Computed values

Within PBEsol, TiSe in P63/mmc (+2.4% biaxial strain in the (0001) plane, other dimensions held) (remark: without LO-TO splitting) is found to have a maximum zone-center phonon frequency (no LO-TO splitting) of 249 cm⁻¹.
Within revPBE, NbAg in P4/nmm (+1% biaxial strain in the (001) plane) is found to have a density of states N(E) averaged over approximately EF ± 0.2 eV of 0.780 states/eV per atom and a mean carrier speed at the Fermi energy of 3.990 10⁵ m/s.
Within PBE, InGaN2 in P3m1 is found to have a computed minimum direct band gap of 0.270 eV. Experiment gives In0.5Ga0.5N (alloy, wurtzite, P63mc) a band gap of 1.75 eV (film, 295 K, optical absorption).
Within PBEsol, Cd6S3SeTe2 in P3m1 is found to have a formation enthalpy of -0.49 eV atom⁻¹.
Rh2Co4CuAl7 in Amm2 was studied in PBEsol, where its formation enthalpy equals -0.66 eV atom⁻¹.
alpha-Sn was studied in RPBE, where its volume equals 38.1 Å3/atom. Experiment gives it a volume of 34.19 Å³/atom (diffraction).
InAg7O4 in C2/m (at 20 GPa) was studied in PET-MAD-S 1.6 (machine-learned potential), where its volume equals 14.3 Å3/atom.
Within HSE06@PBE, BPO4 in P1 (-3% biaxial strain in the (001) plane) is found to have a computed energy band gap of 7.72 eV.
Within r2SCAN+rVV10, Pb2HfNbO6 in P4/mmm is found to have a density of states N(E) averaged over approximately EF ± 0.2 eV of 0.377 states/eV per atom.
delta-WN (-1.2% biaxial strain in the (0001) plane) was studied in PBE, where its a-axis lattice constant equals 2.837 Å, its unit-cell edge length c equals 2.937 Å, its mass per unit volume equals 16.05 g/cm³, its mean nearest-neighbour distance equals 2.200 Å, its minimum first-shell distance around W equals 2.200 Å and its maximum first-shell W–neighbour separation r_max equals 2.200 Å. In experiments on WN (hexagonal, WC type (Bh), P-6m2), a = 2.893, c = 2.826 Å (possibly oxygen-containing). In experiments on unstrained WN (hexagonal, P-6m2), the density is 15940 kg/m³.
Within PBE+D3(BJ), In3SbSe3Te3 in Pm (on the lattice of Bi3SbSe3Te3) (remark: without LO-TO splitting) is found to have a maximum zone-center phonon frequency (no LO-TO splitting) of 175 cm⁻¹.
Cd2As3I in C2/c (+4.5% biaxial strain in the (001) plane, other dimensions held) was studied in PET-OMat-S (machine-learned potential), where its E_strain equals 25.54 meV/atom and its avg. in-plane stress (+ = tension) equals 2.771 GPa.